InSb [Immm, no. 71], -1.5% (100) biaxial strain | GGA-PBE | DOS near EF (about ±0.2 eV) 0.397 states/eV per atom | average vF 12.54 10⁵ m/s | E_strain 4.204 meV/atom | average of the two in-plane principal stresses (tension taken as positive) -1.288 GPa
RuMn2Pd [P4/mmm] | PET-OMat-S (machine-learned potential) (remark: doubtful: it relaxed to a cell whose proportions differ from the given one's by over 8%) | ΔEf 0.0 eV atom⁻¹
Hf3ZrO8 [Pmm2], on the lattice of Hf3GeO8 | GGA-PBEsol | calculated direct gap Eg,dir 4.456 eV
Na2WO4 [Cmcm, no. 63] | DFT-LDA (remark: without LO-TO splitting) | top zone-centre optical mode 960 cm⁻¹ [lab value: Na2WO4 (cubic spinel, Fd-3m): highest zone-centre phonon 930 cm⁻¹ (ceramic, Raman spectroscopy)]
Eu2SmGa11 [C2/m, no. 12] | PBE+U | ΔEf -0.4 eV atom⁻¹
BSb, sheet | PBEsol0 | electron affinity (EA) 4.0 eV
TaWCN [P3m1, no. 156] | DFT-LDA | volume per atom 10 A^3/atom
MoCoNi2 [F-43m, no. 216] | GGA-PBE | DOS near EF (about ±0.2 eV) 1.173 states/eV per atom | average vF 1.793 10⁵ m/s | spin polarisation of the electronic states near the Fermi level 20.09 % | maximum local spin moment 0.848 Bohr magnetons
BaTiO3 [Amm2, no. 38], -3% (010) biaxial strain | HSEsol | calculated direct gap Eg,dir 4.115 eV [lab value: unstrained BaTiO3 (tetragonal, P4mm): smallest direct gap 3.05 eV (single crystal, 298 K, from k^2 extrapolation, optical absorption edge)]
Cs2MnS2 [Ibam, no. 72] | r²SCAN | ρ_calc 3.820 g/cc | average distance from each atom to its closest neighbor 2.898 angstrom | a-axis lattice constant 7.364 angstrom | b-axis lattice constant 13.95 angstrom | lattice parameter c 6.516 angstrom | mean bond length between the S site and its 2 nearest neighbours 2.457 angstrom [lab value: a = 7.589, b = 13.781, c = 6.414 Å (diffraction, on the paper's own axes)]
rutile TiO2, -1.5% (001) biaxial strain | r²SCAN (remark: without LO-TO splitting) | top zone-centre optical mode 840 cm⁻¹ [lab value: unstrained TiO2 (rutile, P42/mnm): highest zone-centre phonon 826 cm⁻¹ (Raman)]
AlB2-type ScB2 [P6/mmm] | GGA-PBE (remark: without LO-TO splitting) | top zone-centre optical mode 737 cm⁻¹
ordered Hf0.5Ti0.5O2 [P-4m2, no. 115] | MACE-MPA-0 (machine-learned potential) (remark: without LO-TO splitting) | top zone-centre optical mode 671 cm⁻¹
Li3Ti8O16 [P-4m2, no. 115], under uniaxial strain of -1.5% in the [001] direction | GFN1-xTB (tight binding) | volume per atom 9 A^3/atom
rock-salt GaN [Fm-3m] | SevenNet-0 (machine-learned potential) | incompressibility 244 GPa [lab value: bulk modulus 208 GPa (rock salt, high-pressure phase, bulk sample, high-pressure X-ray diffraction)]
t-HfO2 | CHGNet 0.3.0 (machine-learned potential) (remark: without LO-TO splitting) | top zone-centre optical mode 654 cm⁻¹ [lab value: HfO2 (monoclinic, P21/c): highest zone-centre phonon 774 cm⁻¹ (highest Raman-active mode, Raman spectroscopy)]
AlS, 2D form, fixed AlSe cell | GGA-PBEsol | calculated band gap 1.7 eV
forsterite (Mg2SiO4) [Pnma], +0.8% uniaxial strain along [100] | r²SCAN | electron band mass 0.42 m_0
wurtzite CdS | Stillinger-Weber (force field) | incompressibility 61 GPa [lab value: bulk modulus 60.7 GPa (greenockite, single crystal, 298 K, adiabatic, constant electric field)]
HfPtS4 [P2/m, no. 10] | optB88-vdW | ΔEf -1.1 eV atom⁻¹
Ni2NBr [P3m1] | MS2 | DOS near EF (about ±0.2 eV) 0.970 states/eV per atom
trigonal GeSb4Te7 | GGA-PBE | calculated band gap 0.2 eV [lab value: GeSb4Te7 (amorphous): optical gap 0.5 eV (film, optical transmission)]
Au5Sb [R32, no. 155] | vdW-DF2 | DOS near EF (about ±0.2 eV) 0.365 states/eV per atom | G_Hill 12.56 GPa | Hill Young's modulus EH 35.99 GPa | elastic stiffness constant C11 97.82 GPa | elastic stiffness constant C12 81.17 GPa | elastic stiffness constant C13 83.32 GPa
AuCu2 [P-3m1, no. 164] | EAM (force field) | volume per atom 13 A^3/atom